How well do first-principles methods describe C5H7ClNO4PZn (P21/c)?

### Volume
| source | value | notes |
|---|---|---|
| r2SCAN+rVV10 | 10.67 Å³/atom | calculated |
| lab | 11.25 Å³/atom | 298 K, diffraction |